DFT results

With r2SCAN, we obtain for the (10-11) surface of Sr2CaO3 (P-3m1) (ending in half a plane of Sr over O and Ca, from the bulk band edges) an ionization energy of 3.47 eV.
With r2SCAN+rVV10, we obtain for the (010) surface plane of AgInSSe (#9) (Ag termination above InSeS, from the bulk band edges) an ionization energy of 5.77 eV.
With HSE06, we obtain for the (10-110) surface plane of PbSb2Te4 (#166) (Te termination above Sb, from the bulk band edges) an ionization energy of 4.58 eV.
Calculations on the (103) surface of SrSn4Te5 (Immm) (ending in SnTe over SnTe and SrTe, from the bulk band edges) with HSE06 yield an ionization energy of 4.10 eV.
With r2SCAN, we obtain for the (001) surface plane of Cu4K2Se9Y4 (#12) (Cu termination above Se, from the bulk band edges) an ionization energy of 4.83 eV.
With r2SCAN+U, we obtain for the (10-10) surface plane of F9Fe2Sc (#164) (half a layer of F termination above FeF, 2 F and ScF, from the bulk band edges) an ionization energy of 10.77 eV.
With HSE06, we obtain for the (110) surface of Ca3Ga4O9 (Cmm2) (ending in half a plane of O over Ga, from the bulk band edges) an ionization energy of 7.55 eV.
Calculations on the (010) surface plane of MoO6PTl (#70) (2 O termination above 4 O, from the bulk band edges) with HSE06 yield an ionization energy of 7.35 eV.
Calculations on the (010) surface plane of AlBa2BiS5 (#62) (Ba termination above S, from the bulk band edges) with HSE06 yield an ionization energy of 4.45 eV.
Calculations on the (001) surface plane of PbZrO3 (lead zirconate) (#140) (ZrO2 termination above PbO, from the bulk band edges) with r2SCAN yield an ionization energy of 4.92 eV.
Calculations on the (01-12) surface of ScAl(BO3)2 (R-3) (ending in BO over 2 O, from the bulk band edges) with HSE06 yield an ionization energy of 9.27 eV.
With r2SCAN+rVV10, we obtain for the (103) surface of Cu2MgSnTe4 (I-4) (ending in Sn over Te, from the bulk band edges) an ionization energy of 4.97 eV.
With HSE06, we obtain for the (100) surface of SrFe3O(PO4)3 (P21/m) (ending in O over 2 O, from the bulk band edges) an ionization energy of 8.48 eV.
Calculations on the (100) surface of ThSe2 (Pnma) (ending in Se over Se, from the bulk band edges) with r2SCAN+rVV10 yield an ionization energy of 6.27 eV.
With HSE06, we obtain for the (110) surface plane of zinc-blende gallium arsenide (#216) (GaAs termination above GaAs, from the bulk band edges) an ionization energy of 5.29 eV. Measurements on it find an ionisation energy of 5.56 eV ((110) face).
Calculations on the (110) surface plane of Mn(SO4)2 (manganese(IV) sulfate) (#12) (O termination above O and S, from the bulk band edges) with r2SCAN+U+rVV10 yield an ionization energy of 9.21 eV.
With HSE06, we obtain for the (100) surface of Cs2ZnCl4 (Pnma) (ending in Cl over Cs, from the bulk band edges) an ionization energy of 7.09 eV.
Calculations on the (101) surface plane of AgCu2Se4Ta (#111) (half a layer of AgCuSe2 termination above Se, from the bulk band edges) with r2SCAN+rVV10 yield an ionization energy of 5.29 eV.
Calculations on the (110) surface plane of F3In2 (#12) (F termination above In, from the bulk band edges) with r2SCAN yield an ionization energy of 4.96 eV.
Calculations on the (010) surface plane of (H3O)Al(H5O2)F5·2H2O (#7) (AlF4 termination above 6 H, from the bulk band edges) with HSE06 yield an ionization energy of 9.78 eV.
Calculations on the (010) surface plane of Ca2P2Se6 (#14) (Se termination above Se and CaP, from the bulk band edges) with HSE06 yield an ionization energy of 6.51 eV.
With r2SCAN, we obtain for the (01-12) surface of Ca3IrO6 (R-3) (ending in CaO2 over Ca, from the bulk band edges) an ionization energy of 4.40 eV.
Calculations on the (33-1) surface plane of Be2MgSe3 (#9) (Se termination above MgBe2Se, from the bulk band edges) with r2SCAN yield an ionization energy of 6.25 eV.
Calculations on the (010) surface plane of BaO3Sn2 (#15) (2 Sn termination above 2 O, from the bulk band edges) with HSE06 yield an ionization energy of 3.92 eV.
With r2SCAN, we obtain for the (10-10) surface plane of Cl12Sc7 (#146) (Cl termination above Cl, Cl (out of ScCl), Sc, Cl, Sc, Cl, Cl, Sc and Sc, from the bulk band edges) an ionization energy of 4.34 eV.
Calculations on the (110) surface plane of As2FeInO8 (#119) (2 O termination above FeAs, from the bulk band edges) with r2SCAN+U yield an ionization energy of 8.82 eV.
Calculations on the (110) surface of Sr6Co(CN2)2N3 (P21212) (ending in Sr over N, from the bulk band edges) with r2SCAN (remark: The ionisation energy lies outside the usual range, so it may be wrong) yield an ionization energy of 1.77 eV.
Calculations on the (100) surface of Zn2SiO4 (I-42m) (ending in 2 O over Zn2Si, from the bulk band edges) with r2SCAN yield an ionization energy of 8.65 eV.
Calculations on the (10-11) surface of NiF3 (R-3) (ending in half a plane of Ni over F, from the bulk band edges) with r2SCAN+U (remark: The electron affinity lies outside the usual range, so it may be wrong) yield an ionization energy of 10.73 eV.
With r2SCAN, we obtain for the (010) surface plane of AsCdGeP (#9) (CdAs termination above Ge, from the bulk band edges) an ionization energy of 5.12 eV.
With r2SCAN, we obtain for the (110) surface plane of mullite-type Al5BO9 (O (out of AlO2) termination above AlO (out of AlO2) and Al, from the bulk band edges) an ionization energy of 8.36 eV.
Calculations on the (100) surface plane of GaO3Y (#15) (Ga termination above O and 2 O, from the bulk band edges) with r2SCAN yield an ionization energy of 7.82 eV.